Compound, Symmetry, System, Theory, Remark, Result, experimental value
K2NiF4-type MgRb2F4, #139, -, r2SCAN0, -, calculated lowest direct bandgap 10.07 eV; ρ_calc 4.04 g/cm3; E_hull (compound itself excluded from the hull) -10 meV per atom, -
tetragonal NaN2 (sodium nitride), #123, -, r2SCAN meta-GGA, -, net magnetization 0.00 μB per atom, -
tetragonal CsPb intermetallic, #134, -, r2SCAN meta-GGA, -, V/N 62.6 Å3/atom, -
monoclinic CrV7O8 (chromium vanadium oxide), #12, -, r2SCAN+U, -, V/N 10.2 Å3/atom, -
wolframite-type manganese molybdate, -, -, r2SCAN+rVV10, -, ρ_calc 5.39 g/cm3; cohesion energy 5.68 eV/atom, "MnMoO4 (α, C2/m): density = 4.178 g/cm³ (from lattice constants)"
tetragonal Co2NiAl2 intermetallic, #139, -, r2SCAN meta-GGA, -, E_f -0.43 eV/atom, -
orthorhombic MnNa2B2O5, #41, -, DFT (PBE), -, ρ_calc 2.44 g/cm3; E_hull (compound itself excluded from the hull) 44 meV per atom; cohesion energy 5.46 eV/atom, -
trigonal NaCu3S3 (sodium copper sulfide), #162, -, r2SCAN meta-GGA, -, V/N 18.0 Å3/atom, -
trigonal PdPtRh2Te4 (palladium platinum rhodium telluride), #164, -, r2SCAN+rVV10, -, E_f -0.32 eV/atom, -
monoclinic Pr2FeIrO6 (praseodymium iron iridium oxide), #14, -, r2SCAN meta-GGA, 4f moments left out, maximum on-site magnetic moment 3.78 μ_B; Js 0.00 T; energy gain of the FM state over the most stable alternative spin configuration -20 meV per magnetic atom, -
rhombohedral bismuth ferrite, -, transition: Néel, r2SCAN+U fit to orders, -, Curie–Weiss temperature ΘCW from exchange parameters fitted to magnetic orderings -913 K; spin-wave bandwidth (total-energy mapping method) 82 meV; magnon velocity vm by energy-mapping analysis 28.6 km s⁻¹, "highest magnon energy = 72.5 meV (at 5 K, by inelastic neutron scattering, on co-aligned single crystals)"
hexagonal InNb6S8 (indium niobium sulfide), #174, -, r2SCAN meta-GGA, -, net magnetization 0.00 μB per atom, -